According to PBE, rock-salt MgSe(001) surface (#225) (8.2 Å film) has a conduction band minimum below the vacuum level of 3.7 eV.

At the MACE-MPA-0 (machine-learned potential) level, Ga replacing Al in B2 IrAl (1 in 16) shows a substitution energy E_sub of 1.1 eV.

According to revPBE, a film with its surfaces parallel to the (001) planes of ScN (about 11 Å thick, with In for the outermost Sc) has a conduction band minimum below the vacuum level of 3.6 eV.

According to LDA, Zn2TeS (P-4m2) has a calculated electronic band gap of 0.9 eV. Measurements on ZnS0.5Te0.5 (alloy) find a band gap of 2.36 eV.

According to HSE06, SbAs (#160) has a calculated electronic band gap of 0.0 eV. In the lab, it shows a band gap of 0 eV (metallic, no gap).

At the PW91 level, Cd4HgTe5(11-20) surface (#160) (9.2 Å film) shows an ionization energy of 5.1 eV.

According to SevenNet-0 (machine-learned potential), CuSe (P63/mmc) has a volume of 17 Å3/atom.

At the PBE level, RbKH2(11-20) surface (#166) (6.2 Å film) shows a conduction band minimum below the vacuum level of 1.1 eV.

At the LDA level, a sheet of Ga2TeSe (P3m1) (3 layers) (remark: doubtful) shows a conduction band minimum below the vacuum level of 4.5 eV.

According to PET-OMAD-S (machine-learned potential), Ge replacing Pb (site 1 of 4) in Pb6S5Se (#10) (1 in 12) has a substitution energy E_sub of 0.8 eV.

At the PBE level, Zn2SSe(11-20) surface (#160) (3.9 Å film) shows a surface energy per unit area of 0.3 J m⁻².

According to PBEsol, Zn replacing Al (site 1 of 2) in D022 TaAl3 (6.67% Zn) has a cell length a of 3.825 Å, a lattice constant c of 8.516 Å, a mean dopant-site bond length (CN = 12) of 2.804 Å and a volume change per atom of -0.154 %.

According to PBEsol, Mg3Sc (#44) has a volume of 23 Å3/atom.

At the r2SCAN level, a neutral vacancy on the Ag sublattice (10-fold site) in monoclinic Ag2Te (24-atom cell) shows an average nearest-neighbor outward relaxation at the defect site of -0.052 Å and a maximum host-atom displacement Δr_max of 0.210 Å.

At the PBE level, a film with its surfaces parallel to the (110) planes of InSb (about 9 Å thick, with P for the outermost Sb) shows a mean nearest-neighbour distance of 2.674 Å, a height difference Δz between the highest and lowest atoms of 6.846 Å and a first-neighbor distance from a substitutional site to the film's host atoms of 2.579 Å.

According to MACE-MPA-0 (machine-learned potential), Li2PbO3 (#15) has a ΔEf of -1.6 eV/atom.

According to r2SCAN, the (11-20) surface of Cd5S4Se (R3m) (8.3 Å film) has a mean nearest-neighbour distance of 2.498 Å, a slab thickness between the outermost nuclei of 7.035 Å and a smallest interatomic separation of 2.467 Å.

According to PW91, TaS (#187) (remark: doubtful: it includes the strain energy of another functional's geometry) has a ΔEf of -0.7 eV/atom.

At the PBEsol level, a sheet of Al2TeS shows a CBM effective mass of 0.47 m0.

At the r2SCAN level, NaCl-type SrSe(110) surface (11.0 Å film) shows a mean nearest-neighbour distance of 3.063 Å, a slab thickness between the outermost nuclei of 8.860 Å and a smallest interatomic separation of 3.012 Å.

According to PET-OMat-S (machine-learned potential), Hf replacing Zr in AuBe5-type ZrNi5 (1 in 4) has a substitution energy E_sub of -0.1 eV.

According to r2SCAN, MoNiSi(110) surface (#216) (4.0 Å film) has an electron work function of 4.6 eV.

According to PET-MAD-S 1.6 (machine-learned potential), ZrBrCl(100) surface (#129) (11.6 Å film) has a surface energy per unit area of -0.5 J m⁻².

At the r2SCAN level, a neutral vacancy on the Sn sublattice in half-Heusler AuMnSn (24-atom cell) shows an average nearest-neighbor outward relaxation at the defect site of 0.022 Å and a maximum host-atom displacement Δr_max of 0.036 Å.